Relaxed structures from a DFT study of interstitial Au in AlSb (F-43m)

They can include metastable forms and reference structures, such as a clean host or a free molecule. Learned potentials proposed many of the starting structures, and made any amorphous part.

A periodic cell (Al27AuSb27, charge +1), relaxed in r2SCAN+rVV10 with forces of up to 0.19 eV/Å left:
55
Lattice="9.2372 0 -9.2372 0 9.2372 -9.2372 9.2372 9.2372 0" pbc="T T T"
Sb 13.791 13.908 -16.99
Sb 10.767 10.769 -16.939
Sb 16.953 16.963 -16.932
Al 15.328 12.361 -15.46
Al 9.272 12.294 -15.357
Al 6.204 9.236 -15.347
Al 12.331 15.393 -15.345
Sb 10.8 7.681 -13.854
Sb 13.782 10.844 -13.919
Sb 16.867 13.907 -13.932
Sb 7.753 10.757 -13.805
Sb 10.763 13.88 -13.83
Sb 13.858 16.96 -13.836
Al 15.377 9.356 -12.433
Al 6.145 6.166 -12.312
Al 9.297 9.207 -12.265
Al 6.196 12.298 -12.296
Al 12.301 12.347 -12.293
Sb 10.748 4.476 -10.865
Sb 7.693 7.69 -10.774
Sb 13.997 7.772 -10.776
Sb 4.608 10.779 -10.799
Sb 16.913 10.786 -10.791
Sb 7.708 13.878 -10.779
Sb 13.863 13.866 -10.767
Sb 10.775 16.945 -10.781
Sb 10.803 10.795 -10.739
Au 11.432 7.062 -10.148
Al 6.129 9.226 -9.27
Al 6.171 3.098 -9.237
Al 9.193 6.149 -9.206
Al 12.368 9.328 -9.153
Al 3.072 12.284 -9.242
Al 9.242 12.34 -9.242
Al 6.196 15.394 -9.21
Al 12.313 15.4 -9.246
Sb 7.626 10.832 -7.764
Sb 7.729 4.587 -7.664
Sb 4.617 7.696 -7.712
Sb 10.781 13.869 -7.703
Sb 13.927 10.816 -7.625
Sb 10.761 7.774 -7.529
Al 3.074 3.104 -6.155
Al 0.015 6.177 -6.174
Al 6.175 6.172 -6.185
Al 3.066 9.218 -6.183
Al 9.117 9.358 -6.153
Sb 4.69 4.585 -4.639
Sb 7.672 7.727 -4.629
Sb 10.763 10.799 -4.634
Al 9.103 12.305 -3.203
Al 3.146 6.117 -3.147
Al 9.22 6.197 -3.08
Al 12.29 9.247 -3.087
Al 9.234 9.248 -0.024

A periodic cell (Al27AuSb27, charge +1), relaxed in r2SCAN+rVV10:
55
Lattice="9.2372 0 -9.2372 0 9.2372 -9.2372 9.2372 9.2372 0" pbc="T T T"
Sb 13.837 13.848 -16.978
Sb 10.768 10.759 -16.948
Sb 16.934 16.927 -16.937
Sb 10.779 7.691 -13.856
Sb 13.851 10.745 -13.854
Sb 7.69 10.778 -13.851
Sb 10.73 13.851 -13.883
Sb 13.858 16.975 -13.859
Au 13.841 13.898 -13.832
Sb 16.974 13.859 -13.831
Al 6.197 6.198 -12.279
Al 9.247 9.241 -12.335
Al 12.295 12.302 -12.293
Sb 10.786 4.621 -10.786
Sb 13.857 7.69 -10.78
Sb 4.626 10.778 -10.787
Sb 10.768 10.765 -10.766
Sb 16.943 10.76 -10.771
Sb 7.702 13.853 -10.778
Sb 10.778 16.928 -10.781
Sb 7.735 7.734 -10.74
Sb 13.882 13.861 -10.729
Al 6.188 3.045 -9.22
Al 9.241 6.131 -9.238
Al 3.066 6.17 -9.226
Al 6.142 9.242 -9.228
Al 12.336 9.237 -9.246
Al 9.238 12.323 -9.236
Al 9.237 18.45 -9.241
Sb 7.691 4.623 -7.691
Sb 4.621 7.694 -7.693
Sb 10.748 7.725 -7.73
Sb 7.705 10.768 -7.706
Sb 13.85 10.781 -7.693
Sb 10.776 13.855 -7.699
Al 6.178 0.008 -6.181
Al 9.217 3.041 -6.19
Al 3.081 3.087 -6.157
Al 0.008 6.165 -6.17
Al 12.284 6.183 -6.196
Al 3.06 9.221 -6.176
Al 6.175 12.3 -6.171
Al 6.153 6.156 -6.15
Al 9.231 9.239 -6.145
Sb 4.619 4.619 -4.62
Sb 7.697 7.695 -4.62
Sb 10.781 10.78 -4.626
Al 3.06 0.008 -3.064
Al 0.017 3.047 -3.054
Al 6.158 3.088 -3.082
Al 3.087 6.155 -3.086
Al 9.23 6.165 -3.071
Al 6.174 9.222 -3.063
Al 3.054 3.043 -0.021
Al 6.171 6.161 -0.01

A periodic cell (Al27AuSb27, charge +1), relaxed in r2SCAN+rVV10 with forces of up to 0.10 eV/Å left:
55
Lattice="9.2372 0 -9.2372 0 9.2372 -9.2372 9.2372 9.2372 0" pbc="T T T"
Sb 16.904 16.974 -16.961
Sb 10.767 10.785 -16.933
Sb 13.799 13.866 -16.946
Al 12.317 15.428 -15.358
Al 15.358 12.284 -15.334
Sb 10.74 7.662 -13.899
Sb 13.812 10.729 -13.858
Sb 7.699 10.785 -13.869
Sb 10.78 13.858 -13.858
Sb 16.928 13.843 -13.807
Sb 13.873 16.946 -13.84
Al 9.21 9.202 -12.354
Al 6.146 6.164 -12.289
Al 3.083 9.224 -12.308
Al 12.314 12.315 -12.326
Sb 10.768 4.625 -10.762
Sb 7.702 7.696 -10.767
Sb 13.792 7.715 -10.848
Sb 10.779 10.726 -10.834
Sb 4.617 10.768 -10.779
Sb 16.916 10.774 -10.778
Sb 13.845 13.844 -10.779
Sb 7.683 13.865 -10.838
Sb 10.785 16.942 -10.761
Al 15.34 6.214 -9.298
Al 6.142 9.227 -9.252
Al 9.286 12.26 -9.291
Al 3.088 6.156 -9.244
Al 9.23 6.157 -9.221
Al 12.304 9.23 -9.239
Al 15.389 12.316 -9.238
Au 7.505 13.658 -7.882
Sb 7.69 4.616 -7.702
Sb 4.622 7.69 -7.702
Sb 10.781 7.694 -7.694
Sb 7.716 10.72 -7.683
Sb 13.843 10.775 -7.715
Sb 10.8 13.827 -7.712
Al 6.137 0.02 -6.152
Al 9.234 3.093 -6.163
Al 6.164 6.155 -6.165
Al 3.049 9.204 -6.188
Al 9.183 15.345 -6.212
Al 3.09 3.056 -6.146
Al 9.287 9.221 -6.111
Sb 4.622 4.62 -4.631
Sb 7.701 7.69 -4.623
Sb 10.795 10.784 -4.591
Al 6.129 3.048 -3.101
Al 3.04 6.127 -3.117
Al 9.273 6.185 -3.086
Al 6.166 9.233 -3.095
Al 0.014 3.058 -3.048
Al 0.005 0.016 -0.014
Al 3.064 3.048 -0.025

A periodic cell (Al27AuSb27, charge +1), relaxed in HSE06:
55
Lattice="9.2372 0 -9.2372 0 9.2372 -9.2372 9.2372 9.2372 0" pbc="T T T"
Sb 13.865 13.863 -16.972
Sb 10.783 10.771 -16.947
Sb 16.893 16.891 -16.894
Al 15.349 18.412 -15.353
Sb 10.709 13.834 -14.046
Sb 10.806 7.713 -13.87
Sb 13.918 10.805 -13.917
Sb 16.971 13.866 -13.865
Sb 7.655 10.726 -13.837
Sb 13.811 16.889 -13.815
Al 12.378 12.284 -12.379
Al 6.226 6.183 -12.327
Al 9.275 9.241 -12.328
Au 11.531 14.59 -11.533
Sb 10.791 4.632 -10.793
Sb 7.736 7.726 -10.781
Sb 13.869 7.711 -10.807
Sb 4.639 10.813 -10.781
Sb 10.819 10.799 -10.819
Sb 16.943 10.771 -10.781
Sb 7.714 13.894 -10.821
Sb 14.042 13.847 -10.708
Sb 10.76 17.095 -10.74
Al 9.258 6.16 -9.258
Al 12.326 9.239 -9.277
Al 6.214 9.294 -9.264
Al 9.298 12.379 -9.295
Al 3.16 6.228 -9.176
Al 9.137 0.011 -9.139
Al 6.199 2.964 -9.132
Sb 7.756 10.848 -7.752
Sb 7.707 4.632 -7.711
Sb 10.781 7.724 -7.736
Sb 4.696 7.777 -7.689
Sb 13.831 10.726 -7.656
Sb 10.825 13.895 -7.711
Al 9.128 2.962 -6.207
Al 3.092 3.101 -6.16
Al 0.038 6.161 -6.157
Al 6.176 6.168 -6.168
Al 12.325 6.177 -6.226
Al 3.095 9.257 -6.161
Al 9.268 9.293 -6.21
Al 6.209 12.363 -6.208
Sb 7.7 7.774 -4.686
Sb 4.639 4.639 -4.637
Sb 10.783 10.811 -4.632
Al 9.187 6.226 -3.151
Al 3.1 0.063 -3.094
Al 0.013 3.087 -3.073
Al 6.165 3.102 -3.092
Al 3.096 6.164 -3.098
Al 6.162 9.255 -3.095
Al 3.074 3.088 -0.016
Al 6.156 6.16 -0.039

A periodic cell (Al27AuSb27, net moment 1 μB), relaxed in HSE06 with forces of up to 0.13 eV/Å left:
55
Lattice="9.2372 0 -9.2372 0 9.2372 -9.2372 9.2372 9.2372 0" pbc="T T T"
Sb 13.861 13.88 -16.988
Sb 10.767 10.802 -16.927
Sb 16.929 16.961 -16.922
Al 9.254 6.189 -15.4
Al 12.292 9.243 -15.398
Al 15.391 12.327 -15.388
Al 12.333 15.389 -15.362
Sb 16.992 13.875 -13.858
Sb 10.768 7.721 -13.84
Sb 13.839 10.737 -13.832
Sb 7.691 10.798 -13.835
Au 13.8 13.778 -13.827
Sb 10.706 13.867 -13.829
Sb 13.845 17.026 -13.849
Al 9.247 3.088 -12.297
Al 12.311 6.177 -12.306
Al 9.207 9.231 -12.3
Al 15.405 9.241 -12.285
Al 12.269 12.296 -12.265
Al 15.346 15.372 -12.344
Sb 10.768 4.646 -10.764
Sb 7.66 7.68 -10.788
Sb 13.844 7.721 -10.763
Sb 4.618 10.795 -10.76
Sb 16.932 10.802 -10.761
Sb 7.697 13.869 -10.76
Sb 10.77 16.96 -10.763
Sb 10.731 10.753 -10.735
Sb 13.829 13.861 -10.7
Al 9.231 0.018 -9.225
Al 6.16 3.084 -9.205
Al 12.302 3.089 -9.241
Al 3.054 6.186 -9.203
Al 9.223 6.181 -9.228
Al 15.408 6.191 -9.249
Al 6.155 9.237 -9.237
Al 12.301 9.237 -9.209
Al 9.218 12.317 -9.213
Sb 7.686 4.647 -7.683
Sb 4.611 7.72 -7.686
Sb 10.775 7.692 -7.671
Sb 7.689 10.771 -7.69
Sb 13.837 10.797 -7.688
Sb 10.764 13.867 -7.69
Al 6.162 0.045 -6.158
Al 9.211 3.085 -6.157
Al 9.235 9.243 -6.152
Al 3.068 3.098 -6.143
Al 6.145 6.179 -6.139
Sb 4.609 4.636 -4.605
Sb 7.691 7.72 -4.606
Sb 10.764 10.793 -4.612
Al 3.061 0.042 -3.056
Al 6.15 3.101 -3.064
Al 9.212 6.189 -3.048

A periodic cell (Al27AuSb27, charge -1), relaxed in HSE06:
55
Lattice="9.2372 0 -9.2372 0 9.2372 -9.2372 9.2372 9.2372 0" pbc="T T T"
Sb 13.875 13.88 -17.019
Sb 10.774 10.816 -16.915
Sb 16.93 16.964 -16.923
Al 12.296 9.236 -15.392
Al 15.365 12.35 -15.364
Al 12.375 15.349 -15.324
Sb 17.023 13.87 -13.874
Sb 13.845 17.058 -13.851
Sb 10.763 7.725 -13.84
Sb 13.844 10.7 -13.835
Sb 7.694 10.793 -13.838
Au 13.798 13.759 -13.83
Sb 10.677 13.873 -13.815
Al 15.304 15.326 -12.391
Al 9.252 3.098 -12.308
Al 12.308 6.182 -12.302
Al 9.2 9.228 -12.282
Al 15.401 9.234 -12.287
Al 12.296 12.316 -12.291
Sb 10.765 4.647 -10.76
Sb 7.633 7.656 -10.817
Sb 13.843 7.727 -10.757
Sb 4.615 10.79 -10.757
Sb 16.923 10.814 -10.766
Sb 7.694 13.868 -10.761
Sb 10.765 16.966 -10.757
Sb 10.738 10.763 -10.742
Sb 13.815 13.865 -10.668
Al 9.229 0.037 -9.22
Al 6.146 3.098 -9.2
Al 12.312 3.099 -9.245
Al 3.053 6.185 -9.192
Al 9.222 6.204 -9.232
Al 6.175 9.234 -9.244
Al 12.281 9.236 -9.203
Al 9.22 12.303 -9.214
Sb 7.692 4.649 -7.688
Sb 4.613 7.725 -7.689
Sb 7.689 10.778 -7.687
Sb 13.84 10.791 -7.691
Sb 10.766 13.866 -7.687
Sb 10.797 7.672 -7.647
Al 6.156 0.05 -6.154
Al 0.026 6.185 -6.163
Al 9.242 9.241 -6.169
Al 3.071 3.093 -6.142
Al 9.207 3.1 -6.141
Al 6.15 6.181 -6.143
Sb 4.609 4.64 -4.604
Sb 7.695 7.724 -4.606
Sb 10.763 10.79 -4.609
Al 3.064 0.045 -3.06
Al 6.149 3.094 -3.065
Al 9.2 6.188 -3.046
Al 6.171 6.19 -0.022

A periodic cell (Al27AuSb27, net moment 1 μB), relaxed in HSE06 with forces of up to 0.11 eV/Å left:
55
Lattice="9.2372 0 -9.2372 0 9.2372 -9.2372 9.2372 9.2372 0" pbc="T T T"
Sb 10.791 10.788 -16.947
Sb 13.866 13.871 -16.95
Sb 16.93 16.931 -16.93
Al 9.25 6.179 -15.379
Al 15.393 18.469 -15.394
Sb 10.774 13.852 -13.963
Sb 10.808 7.723 -13.875
Sb 7.694 10.772 -13.854
Sb 13.941 10.785 -13.937
Sb 16.951 13.872 -13.865
Sb 13.857 16.936 -13.855
Al 12.391 12.285 -12.389
Al 6.196 6.183 -12.334
Al 9.257 9.234 -12.336
Au 11.047 14.086 -11.045
Sb 10.793 4.635 -10.791
Sb 7.718 7.721 -10.787
Sb 13.876 7.721 -10.805
Sb 10.838 10.748 -10.836
Sb 4.634 10.796 -10.788
Sb 16.949 10.789 -10.79
Sb 7.651 13.911 -10.824
Sb 13.964 13.855 -10.772
Sb 10.776 17.039 -10.772
Al 9.384 12.463 -9.38
Al 9.255 6.172 -9.255
Al 15.38 6.178 -9.25
Al 12.336 9.231 -9.255
Al 9.209 0.026 -9.209
Al 6.191 3.047 -9.208
Al 3.124 6.201 -9.216
Al 6.222 9.302 -9.246
Sb 7.801 10.882 -7.797
Sb 7.712 4.638 -7.71
Sb 10.788 7.718 -7.716
Sb 4.679 7.757 -7.719
Sb 13.854 10.774 -7.696
Sb 10.827 13.911 -7.645
Al 9.207 3.046 -6.189
Al 6.179 6.185 -6.176
Al 12.336 6.182 -6.193
Al 3.109 9.254 -6.181
Al 9.251 9.301 -6.219
Al 6.23 12.335 -6.228
Al 3.102 3.09 -6.148
Sb 7.721 7.759 -4.676
Sb 4.64 4.651 -4.637
Sb 10.79 10.796 -4.63
Al 3.101 0.034 -3.098
Al 0.016 3.095 -3.088
Al 6.152 3.091 -3.1
Al 3.094 6.174 -3.093
Al 9.22 6.201 -3.123
Al 6.184 9.253 -3.107
Al 3.09 3.094 -0.015

A periodic cell (Al27AuSb27, charge +1), relaxed in DD-RSH-CAM:
55
Lattice="9.2372 0 -9.2372 0 9.2372 -9.2372 9.2372 9.2372 0" pbc="T T T"
Sb 13.865 13.864 -16.972
Sb 10.784 10.772 -16.947
Sb 16.892 16.89 -16.894
Al 15.348 18.411 -15.351
Sb 10.705 13.83 -14.046
Sb 10.806 7.713 -13.87
Sb 13.921 10.802 -13.921
Sb 16.971 13.867 -13.865
Sb 7.655 10.725 -13.836
Sb 13.809 16.887 -13.813
Al 12.383 12.282 -12.384
Al 6.224 6.18 -12.325
Al 9.276 9.242 -12.327
Au 11.526 14.585 -11.528
Sb 10.792 4.632 -10.794
Sb 7.737 7.726 -10.781
Sb 13.869 7.711 -10.807
Sb 4.639 10.814 -10.781
Sb 10.821 10.803 -10.821
Sb 16.944 10.771 -10.782
Sb 7.718 13.896 -10.823
Sb 14.042 13.842 -10.705
Sb 10.756 17.096 -10.736
Al 9.258 6.159 -9.258
Al 12.325 9.24 -9.277
Al 6.215 9.294 -9.265
Al 9.298 12.379 -9.294
Al 3.165 6.234 -9.175
Al 9.136 0.013 -9.138
Al 6.202 2.963 -9.13
Sb 7.756 10.848 -7.752
Sb 7.707 4.633 -7.712
Sb 10.781 7.724 -7.736
Sb 4.699 7.78 -7.685
Sb 13.831 10.726 -7.656
Sb 10.827 13.897 -7.715
Al 9.126 2.961 -6.21
Al 3.091 3.101 -6.161
Al 0.039 6.16 -6.158
Al 6.176 6.167 -6.167
Al 12.322 6.174 -6.224
Al 3.094 9.256 -6.161
Al 9.269 9.293 -6.211
Al 6.21 12.364 -6.209
Sb 7.696 7.778 -4.69
Sb 4.638 4.638 -4.636
Sb 10.783 10.811 -4.632
Al 9.185 6.231 -3.156
Al 3.098 0.062 -3.092
Al 0.013 3.088 -3.073
Al 6.166 3.102 -3.091
Al 3.096 6.163 -3.098
Al 6.162 9.255 -3.095
Al 3.074 3.089 -0.016
Al 6.157 6.159 -0.04

A periodic cell (Al27AuSb27, net moment 1 μB), relaxed in DD-RSH-CAM:
55
Lattice="9.2372 0 -9.2372 0 9.2372 -9.2372 9.2372 9.2372 0" pbc="T T T"
Sb 13.858 13.877 -16.988
Sb 10.767 10.801 -16.926
Sb 16.931 16.961 -16.924
Al 9.251 6.187 -15.399
Al 12.29 9.24 -15.399
Al 12.32 15.4 -15.374
Sb 16.991 13.871 -13.855
Sb 10.767 7.719 -13.841
Sb 13.841 10.732 -13.835
Sb 7.69 10.795 -13.838
Au 13.804 13.785 -13.828
Sb 10.703 13.868 -13.831
Sb 13.845 17.024 -13.847
Al 9.248 3.087 -12.296
Al 12.31 6.177 -12.305
Al 9.21 9.234 -12.302
Al 15.405 9.24 -12.284
Al 12.267 12.291 -12.263
Al 15.361 15.385 -12.33
Sb 10.769 4.644 -10.764
Sb 7.669 7.694 -10.776
Sb 13.845 7.72 -10.762
Sb 4.616 10.796 -10.762
Sb 16.931 10.802 -10.761
Sb 7.692 13.87 -10.762
Sb 10.77 16.959 -10.763
Sb 10.73 10.754 -10.732
Sb 13.831 13.864 -10.698
Al 9.231 0.019 -9.226
Al 6.16 3.083 -9.205
Al 12.3 3.087 -9.242
Al 3.053 6.185 -9.202
Al 9.224 6.177 -9.228
Al 15.406 6.19 -9.246
Al 6.151 9.241 -9.234
Al 12.303 9.239 -9.211
Al 9.219 12.321 -9.216
Sb 7.688 4.643 -7.684
Sb 4.611 7.718 -7.684
Sb 10.765 7.704 -7.678
Sb 7.697 10.769 -7.696
Sb 13.84 10.794 -7.687
Sb 10.765 13.867 -7.686
Al 6.161 0.039 -6.159
Al 9.211 3.083 -6.157
Al 6.161 12.318 -6.158
Al 3.071 3.098 -6.144
Al 6.146 6.176 -6.141
Al 9.233 9.245 -6.147
Sb 4.609 4.638 -4.604
Sb 7.689 7.718 -4.605
Sb 10.766 10.795 -4.612
Al 3.06 0.04 -3.057
Al 6.149 3.099 -3.066
Al 9.21 6.188 -3.048

A periodic cell (Al27AuSb27, charge -1), relaxed in DD-RSH-CAM:
55
Lattice="9.2372 0 -9.2372 0 9.2372 -9.2372 9.2372 9.2372 0" pbc="T T T"
Sb 13.876 13.88 -17.017
Sb 10.774 10.816 -16.915
Sb 16.93 16.963 -16.923
Al 12.296 9.236 -15.393
Al 15.367 12.345 -15.366
Al 12.372 15.351 -15.327
Sb 17.021 13.87 -13.875
Sb 13.845 17.057 -13.851
Sb 10.762 7.726 -13.839
Sb 13.845 10.702 -13.835
Sb 7.694 10.793 -13.837
Au 13.799 13.76 -13.831
Sb 10.679 13.874 -13.814
Al 15.306 15.328 -12.388
Al 9.252 3.098 -12.308
Al 12.308 6.182 -12.303
Al 9.2 9.228 -12.281
Al 15.401 9.233 -12.287
Al 12.294 12.313 -12.29
Sb 10.765 4.647 -10.76
Sb 7.633 7.656 -10.817
Sb 13.842 7.728 -10.756
Sb 4.615 10.79 -10.756
Sb 16.923 10.815 -10.766
Sb 7.694 13.867 -10.761
Sb 10.765 16.965 -10.757
Sb 10.736 10.762 -10.74
Sb 13.814 13.866 -10.67
Al 9.229 0.036 -9.22
Al 6.145 3.098 -9.2
Al 12.312 3.099 -9.244
Al 3.053 6.185 -9.191
Al 9.222 6.204 -9.232
Al 6.176 9.234 -9.244
Al 12.28 9.236 -9.203
Al 9.221 12.303 -9.214
Sb 7.693 4.649 -7.689
Sb 4.614 7.726 -7.689
Sb 7.691 10.777 -7.689
Sb 13.84 10.791 -7.692
Sb 10.766 13.865 -7.687
Sb 10.797 7.673 -7.648
Al 6.156 0.05 -6.154
Al 0.027 6.185 -6.164
Al 9.242 9.241 -6.169
Al 3.071 3.092 -6.142
Al 9.208 3.1 -6.141
Al 6.15 6.181 -6.143
Sb 4.609 4.64 -4.604
Sb 7.695 7.725 -4.606
Sb 10.763 10.79 -4.609
Al 3.064 0.044 -3.06
Al 6.149 3.093 -3.065
Al 9.199 6.188 -3.046
Al 6.171 6.19 -0.023

A periodic cell (Al27AuSb27, net moment 1 μB), relaxed in DD-RSH-CAM with forces of up to 0.13 eV/Å left:
55
Lattice="9.2372 0 -9.2372 0 9.2372 -9.2372 9.2372 9.2372 0" pbc="T T T"
Sb 13.867 13.871 -16.95
Sb 10.792 10.788 -16.947
Sb 16.93 16.931 -16.931
Al 9.25 6.179 -15.38
Al 15.392 18.468 -15.394
Sb 10.774 13.852 -13.963
Sb 10.808 7.723 -13.875
Sb 7.694 10.772 -13.855
Sb 13.943 10.784 -13.939
Sb 16.952 13.872 -13.865
Sb 13.856 16.935 -13.854
Al 12.394 12.285 -12.392
Al 6.197 6.183 -12.334
Al 9.257 9.234 -12.336
Au 11.041 14.08 -11.039
Sb 10.793 4.635 -10.791
Sb 7.719 7.721 -10.787
Sb 13.876 7.721 -10.805
Sb 4.635 10.797 -10.787
Sb 10.839 10.751 -10.837
Sb 16.949 10.789 -10.79
Sb 7.654 13.911 -10.824
Sb 13.965 13.855 -10.772
Sb 10.776 17.039 -10.772
Al 9.378 12.456 -9.373
Al 9.255 6.171 -9.255
Al 15.381 6.177 -9.25
Al 12.336 9.232 -9.255
Al 9.21 0.027 -9.21
Al 6.192 3.047 -9.208
Al 3.127 6.204 -9.216
Al 6.222 9.301 -9.247
Sb 7.798 10.879 -7.793
Sb 7.712 4.639 -7.71
Sb 10.788 7.719 -7.716
Sb 4.68 7.759 -7.718
Sb 13.854 10.774 -7.696
Sb 10.827 13.912 -7.648
Al 9.207 3.046 -6.189
Al 6.179 6.185 -6.176
Al 12.336 6.181 -6.194
Al 3.109 9.254 -6.181
Al 9.251 9.3 -6.218
Al 6.23 12.336 -6.227
Al 3.102 3.09 -6.149
Sb 7.719 7.761 -4.678
Sb 4.64 4.651 -4.637
Sb 10.79 10.797 -4.631
Al 3.101 0.035 -3.097
Al 0.016 3.095 -3.088
Al 6.153 3.091 -3.1
Al 3.094 6.173 -3.093
Al 9.22 6.204 -3.127
Al 6.183 9.253 -3.106
Al 3.09 3.094 -0.014

A periodic cell (Al27AuSb27, net moment 1 μB), relaxed in HSE06 with forces of up to 0.13 eV/Å left:
55
Lattice="9.2372 0 -9.2372 0 9.2372 -9.2372 9.2372 9.2372 0" pbc="T T T"
Sb 13.855 13.86 -17.032
Sb 10.779 10.778 -16.937
Sb 16.939 16.934 -16.936
Au 13.604 13.598 -14.076
Sb 10.764 7.678 -13.87
Sb 13.855 10.675 -13.852
Sb 7.678 10.763 -13.867
Sb 16.977 13.812 -13.906
Sb 10.676 13.854 -13.858
Sb 13.814 16.983 -13.901
Al 15.265 15.261 -12.45
Al 9.173 9.169 -12.338
Al 12.251 12.247 -12.287
Sb 7.593 7.598 -10.879
Sb 10.763 4.608 -10.797
Sb 13.843 7.687 -10.786
Sb 10.7 10.706 -10.785
Sb 4.61 10.762 -10.797
Sb 16.94 10.773 -10.778
Sb 7.688 13.845 -10.788
Sb 10.774 16.936 -10.777
Sb 13.803 13.806 -10.742
Al 9.178 6.142 -9.299
Al 6.142 9.175 -9.298
Al 12.286 9.211 -9.255
Al 9.212 12.283 -9.254
Al 0.002 9.235 -9.235
Al 15.381 12.289 -9.237
Al 12.292 15.376 -9.233
Sb 10.718 7.675 -7.751
Sb 7.68 10.715 -7.76
Sb 7.676 4.609 -7.717
Sb 4.608 7.677 -7.717
Sb 13.826 10.756 -7.722
Sb 10.758 13.826 -7.722
Al 9.202 3.054 -6.184
Al 6.144 6.143 -6.167
Al 12.275 6.174 -6.202
Al 3.059 9.201 -6.184
Al 9.217 9.217 -6.187
Al 15.384 9.245 -6.185
Al 6.175 12.266 -6.207
Al 12.298 12.296 -6.175
Al 9.25 15.375 -6.184
Sb 4.602 4.601 -4.639
Sb 7.689 7.686 -4.632
Sb 10.755 10.753 -4.646
Al 6.144 3.072 -3.093
Al 3.074 6.141 -3.095
Al 9.207 6.177 -3.056
Al 6.184 9.202 -3.054
Al 12.294 9.243 -3.092
Al 9.244 12.291 -3.096
Al 3.062 3.056 -0.035
Al 6.183 6.177 -0.031

A periodic cell (Al27AuSb27, charge +1), relaxed in DD-RSH-CAM with forces of up to 0.14 eV/Å left:
55
Lattice="9.2372 0 -9.2372 0 9.2372 -9.2372 9.2372 9.2372 0" pbc="T T T"
Al 9.278 9.284 -18.435
Sb 13.882 13.884 -17.105
Sb 10.818 10.817 -16.895
Sb 16.98 16.983 -16.9
Au 13.129 13.151 -14.586
Sb 10.756 7.666 -13.867
Sb 7.661 10.757 -13.863
Sb 16.914 13.82 -13.893
Sb 13.822 16.92 -13.889
Sb 13.88 10.619 -13.815
Sb 10.613 13.873 -13.828
Al 9.182 9.18 -12.352
Al 15.336 15.333 -12.372
Al 12.236 12.244 -12.255
Sb 10.767 4.612 -10.814
Sb 7.638 7.637 -10.831
Sb 13.85 7.693 -10.787
Sb 10.703 10.698 -10.78
Sb 4.612 10.761 -10.814
Sb 13.814 13.817 -10.796
Sb 7.693 13.864 -10.787
Sb 16.976 10.821 -10.736
Sb 10.813 16.982 -10.733
Al 9.182 6.108 -9.292
Al 6.117 9.181 -9.29
Al 9.214 12.3 -9.252
Al 12.303 9.215 -9.246
Al 15.36 12.31 -9.236
Al 12.306 15.361 -9.24
Sb 10.7 7.678 -7.772
Sb 7.683 10.701 -7.763
Sb 7.662 4.611 -7.708
Sb 4.606 7.666 -7.713
Sb 13.826 10.764 -7.713
Sb 10.756 13.832 -7.717
Al 9.173 3.05 -6.179
Al 6.141 6.145 -6.155
Al 12.253 6.218 -6.225
Al 3.058 9.177 -6.175
Al 9.226 9.219 -6.171
Al 15.359 9.234 -6.169
Al 6.211 12.25 -6.231
Al 12.3 12.307 -6.175
Al 9.231 15.36 -6.168
Sb 4.605 4.604 -4.633
Sb 7.691 7.691 -4.624
Sb 10.762 10.765 -4.648
Al 6.148 3.082 -3.092
Al 3.081 6.145 -3.099
Al 12.307 9.236 -3.114
Al 9.238 12.311 -3.115
Al 9.219 6.259 -2.985
Al 6.263 9.212 -2.978
Al 3.059 3.054 -0.064
Al 6.256 6.261 -0.026
